Computed values

When unstrained CoIn3 (P42/mnm) is measured, a = 6.834, c = 7.092 Å (diffraction). DFT (r2SCAN) predicts that CoIn3 (space group P42/mnm) (+0.8% biaxial strain in the (100) plane) has a lattice constant c of 7.135 Å, a density of 8.072 g/cm³, a mean distance to the nearest neighbour of 2.600 Å, a shortest distance from In to its first shell of neighbours of 2.579 Å, a longest distance from In to its first shell of neighbours of 2.731 Å and a strain normal to the (100) plane of -0.543 %.

PET-OMat-S (machine-learned potential) predicts that Pb12SnSi (space group R3m, rhombohedral) (remark: without LO-TO splitting) has a top optical phonon of 240 cm-1.

PET-OMat-S (machine-learned potential) gives PdFe3 (space group P2/m, monoclinic) a bulk modulus of 154 GPa.

hybrid DFT (HSE06) gives Sr2CoB2O6 (space group C2/m) a largest spin moment on one atom of 2.739 μB.

hybrid DFT (HSE06) gives Mg2InVO6 (space group R3) a calculated band gap of 3.20 eV.

DFT (r2SCAN) gives Sc2RuAu (space group Fm-3m) a volume of 17.8 Å³/atom.

When CdTiO3 (R-3) is measured, the volume is 11.85 Å³/atom (diffraction). DFT (r2SCAN) predicts that ilmenite CdTiO3 (space group R-3) has a volume of 11.9 Å³/atom.

SevenNet-0 (machine-learned potential) gives Al4Ni3Ru2Nb (space group P4mm, tetragonal) a shear modulus (Hill average) of 50.56 GPa, a Young's modulus (Hill average) of 139.6 GPa, an elastic constant C11 of 236.3 GPa, an elastic constant C12 of 176.8 GPa, an elastic constant C13 of 166.9 GPa and an elastic constant C33 of 254.7 GPa.

r2SCAN+D3(BJ) predicts that C3H5AuClN (space group P21/m, monoclinic) (external pressure of 1 GPa) has a volume of 11.2 Å³/atom.

hybrid DFT (HSE06) predicts that V2Mg2O7 (space group P-1, triclinic) (uniaxial [010] strain of +0.5%) has a calculated band gap of 4.57 eV.

DFT (r2SCAN) predicts that Pd3Ni3Ta2Mg4 (space group P4/mmm, tetragonal) (same cell size and shape as Mg4Ta2Pd3Pt3) has a density of states within about 0.4 eV of the Fermi level of 0.577 states/eV per atom.

DFT (PBEsol) gives PdCeSi (space group P63/mmc, hexagonal) a calculated band gap of 0.00 eV.